First-principles data

lanthanum(III) tungstate (La2W3O12) [C2/c], electrons as charge carriers; r2SCAN + spin-orbit coupling; Seebeck coefficient α for a doping density of 1e+18/cm³ at 600 K -676 μV/K; Seebeck coefficient α for a doping density of 1e+19/cm³ at 600 K -477 μV/K; Seebeck coefficient α for a doping density of 1e+20/cm³ at 600 K -281 μV/K; Seebeck coefficient α for a doping density of 1e+21/cm³ at 600 K -98 μV/K
Ca2Bi10O17 [P1]; DFT (r2SCAN); powder SHG coefficient 2.45 pm/V; largest nonlinear optical coefficient d with fundamental and second harmonic polarised in the same direction 4.93 pm/V; Miller coefficient 0.029 pm/V
Cr1 Ga1 Se3 [Pnma], T = 600 K; DFT (r2SCAN); frequency below which phonons contribute 50% of κ_L 39 cm^-1; frequency below which phonons contribute 90% of κ_L 91 cm^-1
KAlSiO4 [P31c]; DFT (r2SCAN); average phonon frequency of the K atoms 118 cm^-1; average phonon frequency of the Al atoms 498 cm^-1; average phonon frequency of the Si atoms 605 cm^-1; average phonon frequency of the O atoms 495 cm^-1
La1 Nb1 O6 Ti1 [C2]; DFT (r2SCAN) (remark: signs depend on the cell's orientation); electronic contribution to the electro-optic coefficient r12 -0.09 pm/V; electronic contribution to the electro-optic coefficient r52 0.07 pm/V; electronic contribution to the electro-optic coefficient r43 -0.17 pm/V; electronic contribution to the electro-optic coefficient r41 0.08 pm/V; electronic contribution to the electro-optic coefficient r22 -0.03 pm/V; electronic contribution to the electro-optic coefficient r63 0.08 pm/V
Co1 Cr1 Se2 [Pmm2]; r2SCAN+rVV10; average self-force constant of Co 121 N/m; average self-force constant of Cr 181 N/m; average self-force constant of Se 131 N/m
Ag1 As1 O5 Zr1 [C2/c]; DFT (r2SCAN) (remark: has imaginary modes); optical dielectric constant 3.87; ε_0 − ε_∞ 15.8; optical refractive index 1.97; optical birefringence 0.130; sub-bandgap reflectance 0.106; electronic polarizability volume 13.1 Å³ per formula unit
Ge1 In1 Te3 [P-31m], T = 600 K; r2SCAN+rVV10; 3rd-order/2nd-order force ratio in percent for thermal displacements with classical statistics 28; four-phonon percentage of the total scattering rate of heat-carrying phonons 12; percentage of lattice thermal conductivity from wave-like tunnelling 14
Be1 Cd1 S2 [I-42d]; DFT (r2SCAN); low-frequency dielectric constant 8.9
Bi1 Cs2 Sb1 Sr2 [P4mm], T = 300 K; r2SCAN+rVV10; lattice heat conductivity 0.89 W/mK; lattice thermal conductivity κ_l in the absence of isotopic disorder 0.89 W/mK; κ_L at 100 nm grain size 0.69 W/mK; lattice thermal diffusivity α_L 1.0 mm²/s; heat capacity at constant volume (C_v) 0.85 MJ/(m³ K); heat-capacity-weighted anharmonic linewidth-to-frequency ratio in percent 3.5
Cu1 La3 Se7 Si1 [P63], T = 300 K; r2SCAN+rVV10; lattice thermal conductivity κ_L of an individual 100 nm crystallite along the a axis 1.1 W/mK; lattice thermal conductivity along the b axis within a single 100 nm grain 1.1 W/mK; grain-interior phonon thermal conductivity parallel to c at 100 nm grain size 1.6 W/mK
As1 Pt1 Sr1 [P63/mmc]; PBEsol + spin-orbit coupling; λ 0.73; proportion of the total e-ph coupling strength λ carried by the three lowest-lying branches 22 %; superconducting transition temperature 3.2 K; anisotropic T_c 3.4 K; McMillan T_c 3.4 K; Tc (Allen-Dynes) 3.5 K [experiment: superconducting temperature 2.4 K (by magnetisation, on a polycrystal)]